r2SCAN meta-GGA predicts that a (100) slab of rutile vanadium(IV) oxide in P42/mnm (t_film = 9.1 Å) has a work function of 5.99 eV. In the lab, VO2 (P21/c) shows a work function of 4.81 eV.
DFT (PBEsol) predicts that a (110) slab of Sc2ZnAl in Fm-3m (t_film = 4.7 Å) has a work function of 3.62 eV.
DFT-LDA gives a (11-20) slab of NiAl (nickel monoaluminide) in R-3m (t_film = 8.2 Å) a work function of 4.37 eV. As measured, NiAl (CsCl structure (B2), Pm-3m) has a work function of 4.81 eV ((110) face, photoemission low-energy cutoff).
WC predicts that a (110) slab of VNiSi in F-43m (t_film = 3.9 Å) has a work function of 4.27 eV.
DFT-LDA predicts that a (010) slab of PdNiGeSi in P21/m (t_film = 5.1 Å) has a work function of 4.67 eV.
WC gives a (100) slab of TiSi2-type titanium digermanide (t_film = 5.1 Å) a work function of 4.72 eV.
r2SCAN+rVV10 gives the (10-10) surface of VMoN2 in P-3m1 (9.6 Å film) a work function of 4.40 eV.
DFT (PBE) gives the (100) surface of LiFeAs in P4/nmm (3.8 Å film) a work function of 4.20 eV.
DFT (PBEsol) predicts that a (110) slab of zinc-blende gallium bismide (t_film = 13.4 Å) has a work function of 4.12 eV.
DFT-LDA gives a free-standing 2D crystal of Ni2STe in R3m (1-layer) (remark: doubtful) a work function of 5.35 eV.
DFT (PBEsol) gives a (001) slab of B1 cadmium(II) oxide (t_film = 7.1 Å) (remark: doubtful) a work function of 4.96 eV.
AM05 gives a (001)-oriented film of PtCu2Al2 (thickness ≈ 13 Å, indexed as {110} in the underlying tetragonal cell) a work function of 3.53 eV.